Computed values

With DFT-PBEsol, we obtain for monoclinic Ti$_{3}$PdSi$_{4}$ [Pm] (-2% biaxial strain parallel to (001)) a theoretical band-gap energy of 0.00 eV.
Calculations on Sn4ZrS2Se8 [P-3m1] (at 6 GPa) with PBE+D3(BJ) yield an a-axis length of 3.702 Å, a c lattice constant of 27.65 Å, a mass density of 6.386 g/cm3, a mean nearest-neighbor separation of 2.647 Å and an average distance from the Sn site to its 6 nearest neighbors of 2.650 Å.
Calculations on a 2D sheet of WSSe (uniaxial strain of +4% parallel to the shortest primitive vector, no Poisson relaxation) with DFT-r2SCAN yield a m$_{e}$* of 0.28 m₀.
With DFT-PBEsol, we obtain for LiInO2 [R-3m] an a-axis length of 3.176 Å, a c lattice constant of 14.96 Å, a mass density of 5.865 g/cm3, a mean nearest-neighbor separation of 2.206 Å, a shortest Li nearest-neighbour distance of 2.240 Å and a maximum distance from Li to its first-shell neighbors of 2.240 Å.
With LAK, we obtain for tetragonal MgPbO$_{2}$ [P4/nmm] (under uniaxial strain of +0.8% in the [001] direction) a theoretical direct band gap of 2.209 eV.
With GLLB-SC, we obtain for tetragonal AlSiGeTaO$_{8}$ [I$\bar{4}$m2] (-0.5% biaxial strain parallel to (001)) a harmonic mean of the directional hole effective masses of 1.696 m₀.
With DFT-PBE, we obtain for rhombohedral CoNiSi$_{4}$ [R$\bar{3}$m] (under biaxial strain of +3% in the (10$\bar{1}$0) plane, other dimensions fixed) a DOS near E$_{F}$ (about ±0.4 eV) of 0.259 states/eV per atom, an energy difference ΔE with respect to the unstrained lattice of 24.46 meV per atom and a direction-averaged in-plane stress σ$_{ip}$ (positive for tension) of 9.224 GPa.
With BLYP, we obtain for cubic YNiBi [F$\bar{4}$3m] (constrained to the YPtBi lattice) a magnetic moment per atom of 0.00 Bohr magnetons per atom.
Calculations on monoclinic VTi$_{3}$Si$_{2}$Ge$_{2}$ [Pm] (-2.4% biaxial strain parallel to (010)) with DFT-PBEsol yield a DOS near E$_{F}$ (about ±0.2 eV) of 0.531 states/eV per atom, an energy difference ΔE with respect to the unstrained lattice of 14.48 meV per atom and a direction-averaged in-plane stress σ$_{ip}$ (positive for tension) of -6.770 GPa.
Calculations on monoclinic LiBO$_{2}$ [P2$_{1}$/c] (at 4 GPa) with DFT-PBEsol yield a maximum distance from B to its first-shell neighbors of 1.408 Å and a volumetric strain of -9.788 %.
With SevenNet-0 (machine-learned potential), we obtain for ordered In0.5Ga0.5AlO3 [Cm] (-1% uniaxial strain along [100]) an atomic volume of 10.9 Å³ per atom.
Calculations on SiGe5 [I-4m2] with WC yield a theoretical direct band gap of 0.342 eV.
With GW (G₀W₀@PBE), we obtain for r-BN [R3m] a theoretical direct band gap of 6.394 eV. When BN (hexagonal (layered), P63/mmc) is measured, the smallest direct gap is 6.42 eV (film, 300 K, photocurrent excitation spectroscopy).
Calculations on trigonal MgSiN$_{2}$ [P3m1] (constrained to the MgGeN$_{2}$ lattice) with PET-OMat-S+D3(BJ) (machine-learned potential) yield a single-crystal elastic constant C44 of 66.21 GPa.
Calculations on rock-salt LaS with optB88-vdW yield a single-crystal elastic constant C44 of 22.42 GPa, a VRH Poisson's ratio of 0.289, a longitudinal wave velocity of the polycrystalline aggregate of 4.978 km/s, a polycrystalline shear wave velocity of 2.710 km/s and a Debye temperature from elastic constants of 304.8 K. As measured, it has a Debye temperature of 276 K (NaCl type, calorimetric, from specific heat at helium temperatures).
With DFT-PBEsol, we obtain for rhombohedral CoNiCu$_{2}$ [R$\bar{3}$m] an atomic volume of 10.8 Å³ per atom.
Calculations on tetragonal PaCl$_{4}$ [I4$_{1}$/amd] (constrained to the PaBr$_{4}$ lattice) with r2SCANh+D4 yield a magnetic moment per atom of 0.20 Bohr magnetons per atom.
Calculations on monoclinic Hf$_{2}$ZrSnO$_{8}$ [Pm] with SevenNet-l3i5 (machine-learned potential) (remark: without LO-TO splitting) yield a highest phonon wavenumber at q = 0 (without LO–TO splitting) of 687 cm-1.
With PET-OMAD-S (machine-learned potential), we obtain for a sheet of BiSbTe3 (+0.8% biaxial strain in its plane) an energy difference ΔE with respect to the unstrained lattice of 0.724 meV per atom and a mean in-plane 2D stress (positive = tensile) of 0.449 N/m.
With DFT-PBEsol, we obtain for a 2D sheet of Ge$_{2}$PBr (strained -2.4% along both in-plane axes) a theoretical band-gap energy of 1.02 eV.
Calculations on HfTaCN [P3m1] with SevenNet-l3i5 (machine-learned potential) yield an atomic volume of 11.6 Å³ per atom.
With modified Tersoff (force field), we obtain for hexagonal diamond Si [P6$_{3}$/mmc] (-0.75% biaxial strain parallel to (0001)) (remark: without LO-TO splitting) a highest phonon wavenumber at q = 0 (without LO–TO splitting) of 624 cm-1. Experimentally, unstrained Si (4-layer polytype, P63/mmc) has a highest zone-centre phonon of 516 cm⁻¹ (powder, Raman at room temperature).
Calculations on SiGe2N4 [P21/m] (at 8 GPa) with DFT-PBEsol yield a maximum distance from N to its first-shell neighbors of 1.835 Å and a volumetric strain of -3.574 %.
With DFT-PBEsol, we obtain for rhombohedral Cd$_{3}$Zn$_{2}$S$_{3}$Se$_{2}$ [R3m] (under uniaxial strain of -3% in the [1$\bar{1}$00] direction) an atomic volume of 23.6 Å³ per atom.
With DFT-r2SCAN, we obtain for Cu3PS4 [Pm] (-0.8% biaxial strain in the (001) plane) a DOS near E$_{F}$ (about ±0.2 eV) of 0.379 states/eV per atom, an energy difference ΔE with respect to the unstrained lattice of 1.315 meV per atom and a direction-averaged in-plane stress σ$_{ip}$ (positive for tension) of -1.352 GPa.
Calculations on hexagonal TiPBr [P$\bar{6}$m2] (-0.75% biaxial strain parallel to (0001)) with vdW-DF2 yield an atomic volume of 25.3 Å³ per atom.
With DFT-PBEsol, we obtain for hexagonal CuIn$_{2}$SnO$_{6}$ [P$\bar{6}$m2] (+0.5% biaxial strain parallel to (0001)) a DOS near E$_{F}$ (about ±0.2 eV) of 0.244 states/eV per atom, a degree of spin polarisation around E$_{F}$ of 64.04 %, a largest on-site spin moment of 0.532 Bohr magnetons, an energy difference ΔE with respect to the unstrained lattice of 0.365 meV per atom and a direction-averaged in-plane stress σ$_{ip}$ (positive for tension) of 1.227 GPa.
Calculations on monoclinic GeSi$_{3}$C$_{3}$Sn [Pm] (under uniaxial strain of +1.5% in the [001] direction) with DFT-PBE yield an atomic volume of 14.4 Å³ per atom.
Calculations on tetragonal RuCoSi$_{2}$ [P4/mmm] with PW91 yield a DOS near E$_{F}$ (about ±0.2 eV) of 0.488 states/eV per atom.
Calculations on orthorhombic V$_{3}$GeN [Cmcm] (at 7.5 GPa) with PET-MAD-S 1.6 (machine-learned potential) yield an atomic volume of 11.3 Å³ per atom.
With DFT (LDA), we obtain for SnHfO3 [R-3] (+3% biaxial strain in the (0001) plane, other dimensions held) a m$_{e}$* of 0.91 m₀.
Calculations on trigonal HfWN [P31m] (+2.4% biaxial strain parallel to (11$\bar{2}$0)) with DFT-r2SCAN yield an atomic volume of 13.8 Å³ per atom.